crystal & space group & system & method & result & experiment \\
\hline
Ti3V2C3N2 & I4/mmm & on the lattice of Hf3V2C3N2 & PBEsol+DMFT & max. long-lived d moment (PM state) 0.281 μ_B; maximum instantaneous local moment of a d shell 1.801 μ_B; m*/m_band 1.278 & - \\
NaO8P3 & C2/m & - & DFT (LDA) & V/N 10 Å3/atom & - \\
CoPtNi2Si4 & Fmm2 & I4mm order with 100% unlike pairs & DFT-HSE06 & density of states N(E) averaged over approximately E_F ± 0.4 eV 0.229 states/eV per atom & - \\
Mg4MnSTe4 & I-4 & - & DFT-r2SCAN & largest single-site spin moment (m_max) 4.389 μ_B & - \\
BrO6RhSr & P312 & - & DFT-r2SCAN & θ_D^el 442.9 K & - \\
AgAlMgSe3 & Cm & -2% [010] uniaxial strain & DFT-r2SCAN & conduction-band effective mass 0.18 m_0 & - \\
hexagonal La2O3 & P-3m1 & - & DFT (LDA) & V/N 16 Å3/atom & La2O3 (Ia-3): volume 18.62 Å³/atom (diffraction) \\
Fe2Ge4SeTe5 & C2/m & - & DFT-PBEsol & density 6.829 g/cc; average distance from each atom to its closest neighbor 2.709 angstrom; lattice parameter a 12.99 angstrom; b lattice parameter 4.141 angstrom; c-axis lattice parameter 11.18 angstrom; angle β between the conventional lattice vectors a and c 115.1 degrees & - \\
FePd2 & Pnma & - & DFT-PBEsol & density of states N(E) averaged over approximately E_F ± 0.4 eV 0.870 states/eV per atom; spin polarisation near the Fermi level -57.36 %; largest single-site spin moment (m_max) 3.096 μ_B & - \\
HgPb2S5Sn2 & R3m & - & MACE-MPA-0 (machine-learned potential) & V/N 25 Å3/atom & - \\
As5In6Sb & P3m1 & - & DFT-PBEsol & lowest q = 0 optical phonon frequency ν_opt (minus sign if imaginary) 24.73 cm-1 & - \\
Si5GeSn4 & R3m & +1% biaxial strain in the (10-10) plane, other dimensions held & DFT-PBEsol & density of states N(E) averaged over approximately E_F ± 0.2 eV 0.027 states/eV per atom; energy difference ΔE with respect to the unstrained lattice 2.321 meV atom⁻¹; direction-averaged in-plane stress σ_ip (positive for tension) 1.492 GPa & - \\
FeZn6 & Fm-3m & nonmagnetic calculation & DFT-HSE06 & calculated energy band gap 0.0 eV & - \\
O12Pb2W2Y2Zn & R-3 & (0001) in-plane biaxial strain of +0.5% & DFT-PBEsol & calculated smallest valence-to-conduction band gap at the same k-point 2.465 eV & - \\
Co3Fe2RuO8 & Cm & - & PBE+U & lattice parameter a 10.37 angstrom; b lattice parameter 6.003 angstrom; c-axis lattice parameter 6.012 angstrom; angle β between the conventional lattice vectors a and c 124.3 degrees & - \\
Nb2O6Ti & C2/c & - & MACE-MPA-0 (machine-learned potential) & V/N 11 Å3/atom & - \\